Simulation summary

Formula, Space group, Case, Functional, Remark, Volume [Å³/atom], measured
HfCd, P4/nmm, -, PET-OMAD-S (machine-learned potential), -, 20.7, -
Cu2ZnSnSe2S2, Cmm2, -, HSE06, -, 21.7, -
ScZr4TiSi4, P4/m, -, MS1, -, 18.3, -
CdZn3S3Se, R3m, -, r2SCAN, -, 21.7, -
CsNS3, R3m, -, PBEsol, -, 26.8, -
perfluoromethane phase II, -, -, r2SCAN+D3(BJ), -, 12.6, volume = 13.32 Å³/atom (diffraction)
In3AlN3P, P3m1, -, LDA, -, 16.0, -
ScInS2, R-3m, -1.5% (0001) biaxial strain, r2SCAN, -, 22.2, -
Mg9CdIn2, P-3m1, -, r2SCAN, -, 22.0, -
Pb3ZnS3Te, R3m, -, BLYP, doubtful: it relaxed to a cell whose proportions differ from the given one's by over 8%, 34.2, -
ReCrB2, Amm2, -, LDA, -, 8.9, -
Sc4Bi2AsTe, Cmmm, -, optB86b-vdW, -, 24.7, -
trigonal elemental selenium, -, +2% strain applied along the [0001] axis, r2SCAN+rVV10, -, 26.6, unstrained Se (P3121): volume = 26.10 Å³/atom (diffraction)
DyMn2O6, P-31m, -, r2SCAN, not the ground state, 11.1, -
Sr4Y3Sc5O16, Pm, -, SevenNet-l3i5 (machine-learned potential), -, 13.6, -
Cd2Mg5O7, R3m, -, r2SCAN, -, 13.1, -
SrSnO3, Cmcm, -, PBEsol, -, 13.2, SrSnO3 (Pnma): volume = 13.07 Å³/atom (diffraction)
L10 AuCu, P4/mmm, +1% strain applied along the [110] axis, r2SCAN, -, 14.5, unstrained AuCu (P4/mmm): volume = 14.39 Å³/atom (diffraction)
B2 NiMn, Pm-3m, +1.5% uniaxial strain along [001], MEAM (force field), -, 11.6, unstrained NiMn (Pm-3m): volume = 13.23 Å³/atom (diffraction)
BaAu2O2, I41/amd, -, PET-OMat-S (machine-learned potential), -, 19.7, -
Ta5NbRh2, P-4m2, -, PBEsol, -, 16.7, -
WHfMoO6, P1, -, optPBE-vdW, not the ground state, 18.3, -
AcAg2BS4, I222, -2.4% uniaxial strain along [100], r2SCAN, -, 20.0, -
Hf3Sc2Zn, P4/mmm, -, r2SCAN+SOC, -, 21.3, -
ZrPtNiGa, P-6m2, -, PBEsol, -, 15.6, -
TeSe3O8, Ama2, -2% strain applied along the [010] axis, r2SCAN+D3(BJ), -, 14.9, -
SnSi3, P-4m2, -, GFN1-xTB (tight binding), -, 24.1, -
WSeTe, C2/m, -1% (100) biaxial strain, optPBE-vdW, -, 24.9, -
PdCuZn2, P4/mmm, -, HSE06, -, 13.7, -
Ba2AuSb, Fm-3m, -, PBEsol, -, 33.3, -
AgPt2Zn2Ga2, R-3m, -, r2SCAN, -, 15.9, -
In2Ga4As3Sb3, P3m1, -, PET-OMat-S (machine-learned potential), -, 28.8, -